Benchmark for Ho2AlSi2 (Immm)

Volume. Calculations give 19.89 Å³/atom with r2SCAN and 20.1 Å³/atom with PBE. In the lab it is 19.78 Å³/atom (diffraction).